tetragonal CsAuBr3 perovskite [I4/mmm]
functional: rev-vdW-DF2
volume: 33.8 Å³/atom

hcp Re
functional: r2SCAN, at 300 K with vibrations
volume: 14.8 Å³/atom
experiment: volume = 14.71 Å³/atom (diffraction)

KY(TeO3)2 [Pnma]
functional: PBE
volume: 18.8 Å³/atom
experiment: volume = 17.39 Å³/atom (298 K, diffraction)

Zr5Ge3 [P63/mcm]
functional: RPBE
volume: 20.4 Å³/atom

B2 TiRu
functional: optB86b-vdW
volume: 14.3 Å³/atom
experiment: volume = 14.42 Å³/atom (diffraction)

CsNbB2O6 [Pmn21, orthorhombic]
functional: LAK
volume: 14.9 Å³/atom
experiment: volume = 14.58 Å³/atom (diffraction)

SbAs [R3m, rhombohedral]
functional: PBE+D3
volume: 25.1 Å³/atom
experiment: SbAs (R-3m): volume = 25.35 Å³/atom (diffraction)

AuBe5-type ZrNi5
functional: r2SCANh
volume: 12.3 Å³/atom

NaSi3BO8 [P-1]
functional: LAK
volume: 11.2 Å³/atom
experiment: volume = 11.30 Å³/atom (diffraction)

L21 Co2MnGe
functional: r2SCAN0
volume: 12.9 Å³/atom

Heusler Pd2HfIn
functional: r2SCAN
volume: 17.5 Å³/atom

double perovskite Ba2MgWO6 [Fm-3m, cubic]
functional: B3LYP
volume: 13.7 Å³/atom
experiment: volume = 13.32 Å³/atom (diffraction)